When CaS2O6 [P2_1/c, monoclinic] is calculated with r²SCAN, the formation energy from the elements is -1.92 eV/atom.
When Rb3I2 [R32, rhombohedral] is calculated with rev-vdW-DF2, the volume is 59.8 Å³ per atom.
We ran r²SCAN on Na2AgBi [F-43m, cubic] (spin-restricted) and found that its volume is 23.6 Å³ per atom.
We ran r²SCAN on Ti3TlH3 [Pm-3n] and found that its volume is 11.3 Å³ per atom.
When PbIBr [Pnma, orthorhombic] is calculated with r²SCAN+rVV10, the ρ is 6.81 g cm⁻³, the decomposition energy (negative if stable) is -2 meV/atom and the cohesive energy is 2.91 eV/atom.
We ran r²SCAN on Li2SiF6 [P21212] and found that its net magnetization is 0.00 μ_B/atom.
We ran r²SCAN+rVV10 on Ta2W6HgBi [P4/nmm] and found that its volume is 18.7 Å³ per atom.
When TlFeO2 [R-3c] is calculated with r²SCAN+rVV10, the formation energy from the elements is -1.38 eV/atom.
When Li2CaThSe4 [Pm, monoclinic] is calculated with rev-vdW-DF2, the formation energy from the elements is -1.63 eV/atom.
When Mn2Ir2Al [I4/mmm] (pair: Al Mn) is calculated with a learned potential, the minimum ΔE_swap for one atom pair (MLIP energies and geometries, no DFT relaxation) is 0.21 eV and the lowest alternative site-ordering energy with the crystal as zero, by MLIP on cells optimised with the MLIP and not DFT (smallest cells, or any cell when clearly below zero) is 62 meV/atom.
When Rh2Ge3Te3 [R-3] is calculated with HSE06, the theoretical electronic band gap is 0.71 eV.
We ran HSE06 on Cs3AgTe [P3m1, trigonal] and found that its theoretical electronic band gap is 2.39 eV.
We ran r²SCAN on ZnIn3AsSe4 [P1] and found that its volume is 28.0 Å³ per atom.
We ran r²SCAN+rVV10 on KPdF4 [C2/c, monoclinic] and found that its net magnetization is 0.00 μ_B/atom.
When RhGa3 [Cmcm, orthorhombic] is calculated with r²SCAN, the formation energy from the elements is -0.45 eV/atom. In experiments on RhGa3 (P42/mnm), the formation enthalpy is -179.6 kJ/mol (powder, high-temperature direct synthesis calorimetry).
When MgS [P4_2/mnm, tetragonal] is calculated with PBE, the formation energy from the elements is -1.42 eV/atom. Experimentally, MgS (niningerite, Fm-3m) has a formation enthalpy of -348 kJ/mol (298.15 K).